Experimentally, GeP (C2/m) has a = 15.195, b = 3.634, c = 9.194 Å (single crystal, single-crystal X-ray diffraction, on the paper's own axes). Within MS2, monoclinic germanium phosphide (C2/m) is found to have a unit cell dimension a of 16.632 angstrom, a b-axis length of 3.607 angstrom, a unit-cell edge length c of 9.718 angstrom and a unit-cell angle β of 108.56 degrees.

Pb₄(BO₃)₂(SO₄) (P2₁/c) was studied in DFT (PBEsol), where its unit cell dimension a equals 6.924 angstrom, its b-axis length equals 15.937 angstrom, its unit-cell edge length c equals 9.537 angstrom and its unit-cell angle β equals 109.52 degrees.